{"formula": "VTaO5", "sg": "#107", "case": "in the TaNbO5 lattice", "xc": "GGA-PBE", "remark": "doubtful: the gap is so narrow that the bands may be crossed or inverted", "computed smallest direct gap [eV]": 0.081}
{"formula": "GaInAl2O6", "sg": "#146", "xc": "GLLB-SC", "computed smallest direct gap [eV]": 5.483}
{"formula": "AlN", "sg": "F-43m", "xc": "HSE", "computed smallest direct gap [eV]": 5.497, "observed": "AlN (F-43m): smallest direct gap = 5.93 eV (film, spectroscopic ellipsometry)"}
{"formula": "ideal β-cristobalite SiO2", "case": "at 1.5 GPa", "xc": "HSE", "computed smallest direct gap [eV]": 7.150, "observed": "SiO2 (P42/mnm) at ambient pressure: optical gap = 8.75 eV (single crystal, 290 K, optical absorption threshold)"}
{"formula": "GeSiO4", "sg": "#173", "case": "at 12 GPa", "xc": "GGA-PBE", "computed smallest direct gap [eV]": 4.692}
{"formula": "HfSrO3", "sg": "#221", "case": "in the SrMoO3 lattice", "xc": "GGA-PBE", "computed smallest direct gap [eV]": 4.054, "observed": "HfSrO3 (Pnma): band gap = 6.1 eV (film, spectroscopic ellipsometry)"}
{"formula": "As4P3Br3", "case": "sheet, +2.4% uniaxial strain along the shortest lattice vector, other dimensions fixed", "xc": "GGA-PBE", "computed smallest direct gap [eV]": 0.765}
{"formula": "CdHgS2", "sg": "P-4m2", "xc": "HSE06@PBE", "computed smallest direct gap [eV]": 1.256}
{"formula": "hexagonal Y2O3", "sg": "#164", "xc": "PBE0@PBE", "computed smallest direct gap [eV]": 6.796, "observed": "Y2O3 (Ia-3): band gap = 5.6 eV (approximate value)"}
{"formula": "SnGe3Si2N8", "sg": "#6", "xc": "GGA-PBEsol", "computed smallest direct gap [eV]": 2.156}
{"formula": "TiBi2MgO6", "sg": "#148", "case": "biaxial ε∥ = -3%, (0001) plane", "xc": "r²SCAN", "computed smallest direct gap [eV]": 2.901}
{"formula": "Ga4TeSeS2", "sg": "P3m1", "xc": "GW (G0W0@PBE)", "computed smallest direct gap [eV]": 1.080}
{"formula": "Al3InP4", "sg": "#6", "case": "at 1.5 GPa", "xc": "GGA-PBEsol", "computed smallest direct gap [eV]": 1.635}
{"formula": "wurtzite MgTe", "sg": "#186", "case": "at 6 GPa", "xc": "LDA", "computed smallest direct gap [eV]": 2.749, "observed": "MgTe (β, wurtzite, P63mc) at ambient pressure: band gap = 3.49 eV (direct)"}
{"formula": "CuPt-ordered GaInSb2", "case": "-2% strain applied along the [11-20] axis", "xc": "HSE06+SOC", "remark": "doubtful: the gap is so narrow that the bands may be crossed or inverted", "computed smallest direct gap [eV]": 0.125, "observed": "unstrained Ga0.5In0.5Sb (alloy, F-43m): band gap = 0.34 eV"}
{"formula": "SnGeTe2", "sg": "#166", "xc": "LDA", "remark": "doubtful: the gap is so narrow that the bands may be crossed or inverted", "computed smallest direct gap [eV]": 0.170}